DFT results

Crystal & Symmetry & Case & Theory & Remark & Result & experiment \\
\hline
Ca₂RuTaO₆ & P4/mmm, No. 123 & - & MACE-MPA-0 (machine-learned potential) & - & average volume per atom 12.8 A^3/atom & - \\
Mo₄S₇Se & Cm, No. 8 & - & GFN1-xTB (tight binding) & doubtful: it relaxed to a cell whose proportions differ from the given one's by over 8% & average electron effective mass 0.82 m_0 & - \\
Pt₄PbBi₂Sb & Pmm2, No. 25 & - & SevenNet-l3i5 (machine-learned potential) & - & E_f -0.32 eV per atom & - \\
W₂SSeTe₂ & P3m1, No. 156 & at 0.5 GPa & rev-vdW-DF2 & - & theoretical energy gap 0.60 eV & - \\
tetragonal diruthenium trisilicide & P4̄c2, No. 116 & +1.5% biaxial strain in the (001) plane & HSE06@PBE & - & theoretical energy gap 0.69 eV & unstrained Ru2Si3 (tetragonal (high-temperature), P-4c2): band gap = 0.44 eV (high-temperature phase, from resistivity, resistivity vs temperature) \\
scandium & Im3̄m, No. 229 & - & GGA-PBEsol & - & average volume per atom 23.8 A^3/atom & Sc (P63/mmc): volume = 24.81 Å³/atom (diffraction) \\
TaNbC₂ & C2/m, No. 12 & R-3m order & revPBE & - & D(E) averaged from about 0.4 eV below to about 0.4 eV above EF 0.334 states/eV per atom & - \\
Te & Pm-3m & -1% biaxial strain in the (001) plane & GGA-PBE & - & average volume per atom 32.2 A^3/atom & unstrained Te (P3221): volume = 33.77 Å³/atom (diffraction) \\